Calculated properties

When CuAl2-type CuIn2 (space group I4/mcm, no. 140) is calculated with DFT-LDA, the electronic density of states near the Fermi level (within about 0.2 eV) is 0.381 states/eV per atom.
In experiments on MgZn2O3 (alloy, P63mc), the band gap is 3.99 eV (film, optical transmission). We ran HSE06 hybrid DFT on MgZn2O3 (space group P3m1, no. 156) (+4.5% biaxial strain parallel to (0001)) and found that its calculated smallest direct gap is 2.799 eV.
We ran r2SCAN+D3(BJ)-ATM on KRbLaBiSe4 (space group P2/m, no. 10) (remark: doubtful) and found that its average electron effective mass is 0.37 m_0.
We ran PET-OMat-S (machine-learned potential) on Ba3Sb2O8 (space group R-3m, no. 166) (-1.2% biaxial strain parallel to (0001)) and found that its lowest zone-centre optic mode frequency (negative when imaginary) is -45.51 cm^-1.
We ran DFT (PBEsol) on SrAuP (space group P-6m2, no. 187) (remark: without LO-TO splitting) and found that its maximum zone-center phonon frequency (no LO-TO splitting) is 240 cm^-1.
When Sr2HgO2Cl2 (space group C2/m, no. 12) is calculated with r2SCAN meta-GGA, the lowest zone-centre optic mode frequency (negative when imaginary) is 36.30 cm^-1, the direction-averaged optical dielectric constant is 3.322 and the long-wavelength refractive index n_∞ averaged over polarisation directions is 1.823.
When ordered Mg0.5Zn0.5S0.75Te0.25 (space group P3m1, no. 156) is calculated with DFT (PBEsol) (remark: without LO-TO splitting), the maximum zone-center phonon frequency (no LO-TO splitting) is 387 cm^-1.
When Hf2NbV5S12 (space group P1, no. 1) is calculated with MACE-MPA-0 (machine-learned potential), the B_0 is 49 GPa.
When Al4P2AsSb (space group Pmm2) (at 2 GPa) is calculated with GFN1-xTB (tight binding), the volume per atom is 21.6 Å³/atom.
When Ga2AlN2Sb (space group Cm, no. 8) is calculated with PET-OMAD-S (machine-learned potential), the B_0 is 92 GPa.
We ran vdW-DF-C09 on TlLiCu2Br4 (space group I222) and found that its average electron effective mass is 0.82 m_0.
When YAu5 (space group P-62m, no. 189) is calculated with HSE06 hybrid DFT (remark: doubtful: the average over energy may be far from the value at the Fermi level itself, and can even change the other way), the electronic density of states near the Fermi level (within about 0.2 eV) is 0.360 states/eV per atom.
We ran PET-MAD-S 1.6 (machine-learned potential) on Ba3PdO4 (space group I4/mmm, no. 139) and found that its elastic stiffness constant C44 is 5.39 GPa and its VRH Poisson's ratio is 0.363.
We ran DFT (PBEsol) on Al4BP5 (space group R3m, no. 160) (remark: doubtful) and found that its average electron effective mass is 0.22 m_0.
When PdAu2In (space group Fm-3m, no. 225) is calculated with r2SCAN meta-GGA, the volume per atom is 17.6 Å³/atom.
We ran r2SCAN meta-GGA on AlGa3N2As2 (space group P3m1) and found that its volume per atom is 16.7 Å³/atom.